Simulation summary

According to MS2, beta-BeI2 has a lattice constant a of 12.854 Å and a c-axis lattice parameter of 21.027 Å. When BeI2 (I41/acd) is measured, a = 12.19, c = 21.325 Å (diffraction). At the DD-RSH-CAM level, CdSb (Pbca) (on the r2SCAN+rVV10 structure) (remark: without spin–orbit coupling, which may invert its bands) shows a calculated electronic band gap of 0.45 eV. In the lab, CdSb (Pbca) shows a band gap of 0.5 eV. According to BLYP, Na2MoO4 (Fd-3m) has a lattice constant a of 9.289 Å. In the lab, Na2MoO4 (Fd-3m) shows a = 9.108 Å (spinel, 298 K). At the HSEsol level, L21 SnMnPd2 shows a mean atomic volume of 16.0 A^3/atom. Experimentally, it has a volume of 16.25 Å³/atom (diffraction). At the r2SCAN+rVV10 level, body-centered cubic W shows a sound velocity, longitudinal of 5.33 km s⁻¹, a shear-wave speed of 2.93 km s⁻¹ and a θ_Debye of 388 K. Experimentally, it has a longitudinal speed of sound of 5.22 km/s (ultrasonic), a transverse speed of sound of 2870 m/s (bcc) and a Debye temperature of 310 K (3-layer polytype, calorimetric, Debye curve fitted where Cm = half of 3R). At the RPBE level, CaTi2O4-type Cr2MgO4 shows a bulk modulus B_0 of 167 GPa. When Cr2MgO4 (Cmcm) is measured, the bulk modulus is 185.4 GPa (with its pressure derivative fixed at 4, by x-ray diffraction under pressure). At the G0W0 from PBE level, antifluorite K2Te (on the r2SCAN+rVV10 structure) shows a calculated smallest direct gap of 3.83 eV. At the BEEF-vdW level, CuCs2Cl4 (Pnma) shows a mean atomic volume of 36.2 A^3/atom. In the lab, it shows a volume of 32.86 Å³/atom (diffraction). At the GGA-PBEsol level, TlPbI3 (Cmcm) shows a calculated smallest direct gap of 1.96 eV. As measured, it has a band gap of 2.25 eV (single crystal). According to LAK, Ru2VSi (Fm-3m) (remark: in its own antiferromagnetic order) has a magnetization M of 0.00 μ_B/atom. At the LC-ωPBE level, InCdCsTe3 (C2/c) (on the r2SCAN+rVV10 structure) shows a calculated smallest direct gap of 6.52 eV. When it is measured, the band gap is 1.78 eV (direct). At the r²SCAN level, pyrochlore Zr2Nd2O7 shows a formation energy per atom of -3.76 eV atom⁻¹. Experimentally, it has a formation enthalpy of -4122 kJ/mol (298 K). At the r2SCANh level, Bi2Mo2O9 (P21/c) shows a lattice constant a of 11.863 Å, a b lattice parameter of 10.813 Å, a c-axis lattice parameter of 16.827 Å and a lattice parameter β of 134.61 degrees. At the MS2 level, Fe2B2O5 (P-1) (remark: in its own antiferromagnetic order) shows a magnetization M of 0.00 μ_B/atom. At the r2SCAN+rVV10, corrected for spin-orbit coupling level, Heusler SnVFe2 shows a formation energy per atom of 0.01 eV atom⁻¹. According to BLYP, isoferroplatinum (Pt3Fe) has a Fe spin moment of 3.31 μ_B and a Pt spin moment of 0.00 μ_B. In the lab, it shows an ordered moment of 3.3 μB (Cu3Au type, for Fe, 0 K, saturation moment). At the RPBE level, Bi4Pd3Ce3 (I-43d) shows a Ce spin moment of 0.54 μ_B. According to r²SCAN, Ba2B6O13H4 (P2_1) has a formation energy per atom of -2.44 eV atom⁻¹. According to PBE0, TaFe2 (P63/mmc) has a magnetization M of 1.64 μ_B/atom. At the AM05 level, chalcopyrite MnGeAs2 shows a calculated smallest direct gap of 0.67 eV. At the r2SCAN+rVV10 level, OsCa3LiO6 (R-3c) shows a mean atomic volume of 11.9 A^3/atom. In experiments on it, the volume is 12.17 Å³/atom (290 K, diffraction). According to revPBE+D3, Tl (P63/mmc) has a mean atomic volume of 29.4 A^3/atom. In experiments on it, the volume is 28.57 Å³/atom (297 K, diffraction). At the vdW-DF3-opt2 level, Cu3Au-type Pt3Sc shows a formation energy per atom of -1.08 eV atom⁻¹. In the lab, it shows a formation enthalpy of -380 kJ/mol. According to r2SCAN, corrected for spin-orbit coupling, B2 TlCl has a formation energy per atom of -1.09 eV atom⁻¹. In experiments on it, the formation enthalpy is -204.1 kJ/mol (298 K).